Simulation summary

Task: estimate the LDA result for the (001) surface of NaScSi2O6 (C2/c) (7.7 Å film).
Answer: calculated bandgap 1.7 eV

Q: What does PET-OMat-S (machine-learned potential) give for the (010) surface of ordered NiGe0.5Si0.5 (Pmc2_1) (5.6 Å thin film)?
A: The surface formation energy is 1.8 J/m^2.

Q: What does PW91 give for a neutral Br vacancy in Ag4Br3Cl (Pm-3m) (32-atom cell, from the pure elements) (remark: doubtful: it includes the strain energy of another functional's geometry)?
A: The E_f is 1.7 eV.

Task: estimate the PBEsol result for the (010) surface of diruthenium phosphide (Pnma) (5.8 Å thin film).
Answer: mean nearest-neighbour distance 2.313 Å, distance between the top and bottom atomic planes of the slab 4.011 Å and min. internuclear distance 2.279 Å

Q: What does HSE06@PBE give for the (10-10) surface of CsNiCl3-type cesium cadmium bromide (6.6 Å thin film)?
A: The VBM depth below vacuum is 6.5 eV.

Q: What does WC give for a neutral Nb vacancy in LuNbO4 (P2/c) (24-atom cell)?
A: The net spin magnetic moment per cell is 5 Bohr magnetons and the highest spin magnetic moment among all atomic sites is 1.092 Bohr magnetons.

Q: What does PBEsol give for Cd2ZnTe3 (P3m1)?
A: The calculated bandgap is 0.7 eV.

Task: estimate the PET-OMAD-S+D3(BJ) (machine-learned potential) result for an atomically thin sheet of La2GeBr2 (R-3m) (1L nanosheet).
Answer: cleaving energy 0.4 J/m^2

Measurements on bulk Al2O3 (R-3c) find a band gap of 8.8 eV.
Q: What does HSE06@PBE give for the (11-20) surface of aluminum oxide (R-3) (4.8 Å thin film)?
A: The calculated Eg^dir is 5.254 eV.

Task: estimate the r2SCAN result for the (111) surface of vacancy-ordered double perovskite rubidium hexachlorotellurate (Fm-3m) (18.3 Å thin film).
Answer: VBM depth below vacuum 6.4 eV

Task: estimate the r2SCAN result for the (010) surface of TiGeSi (Fdd2) (8.6 Å thin film).
Answer: workfunction 3.7 eV

Task: estimate the PBEsol result for the (11-20) surface of titanium monosulfide (P-6m2) (8.1 Å thin film).
Answer: density of states within about 0.2 eV of the Fermi energy 0.933 states/eV per atom

Task: estimate the PBEsol result for the (11-20) surface of Zr2CN (R-3m) (8.2 Å thin film).
Answer: density of states within about 0.2 eV of the Fermi energy 0.263 states/eV per atom

Task: estimate the r²SCAN+D3(BJ) result for the (11-20) surface of NaAuSe (P6_3/mmc) (4.4 Å thin film).
Answer: surface formation energy 0.5 J/m^2

Q: What does PBEsol give for a neutral Te antisite on the Se site (TeSe) in a sheet of ScSbSeTe2 (vs. pure elements, 35 atoms/cell)?
A: The E_f is 0.3 eV.

Q: What does rVV10 give for PdCu3 (R-3m) (under -1% of biaxial strain in the (111) plane)?
A: The density of states within about 0.4 eV of the Fermi energy is 0.355 states/eV per atom.

Q: What does LDA give for SnGe4C (P3m1)?
A: The density of states within about 0.4 eV of the Fermi energy is 0.153 states/eV per atom.

Task: estimate the PBEsol result for a slab cut parallel to the (100) plane of ordered Zr0.5Ti0.5Si (thickness: approx. 7 Å, indexing: ordered cell, substitution: Co for outermost Ti) (remark: doubtful: the average over energy may be far from the value at the Fermi level itself, and can even change the other way).
Answer: density of states within about 0.2 eV of the Fermi energy 0.596 states/eV per atom

Q: What does revPBE give for the (100) surface of yttrium tantalate (I-4m2) (6.0 Å thin film)?
A: The VBM depth below vacuum is 5.2 eV.

Q: What does PET-OMat-S (machine-learned potential) give for a neutral Fe vacancy (next to 8 Fe and 4 Pt) in Fe6PtAu (P4/mmm) (32-atom cell, from the pure elements)?
A: The E_f is 1.4 eV.

Task: estimate the LDA result for the (11-20) surface of ordered ZnSe0.5Te0.5 (R3m) (6.2 Å thin film).
Answer: VBM depth below vacuum 5.6 eV

When the (110) surface of ZnTe (F-43m) is measured, the surface energy is 0.56 J/m² ((110) face, fracture energy, fracture experiments).
Task: estimate the bond-order (force field) result for the (110) surface of ZnTe (F-43m) (10.9 Å film).
Answer: surface formation energy 0.7 J/m^2

Q: What does MACE-MPA-0 (machine-learned potential) give for a neutral Se monovacancy (VSe) in NbWS2Se2 (P-6m2) (vs. pure elements, 24 atoms/cell) (remark: doubtful: it includes the strain energy of another functional's geometry)?
A: The E_f is 2.1 eV.

Task: estimate the WC result for As substituting for Ge (site 2 of 2) in CGe2Si5 (R3m) (1 in 8) (remark: doubtful: it includes the strain energy of another functional's geometry).
Answer: substitution energy E_sub 0.1 eV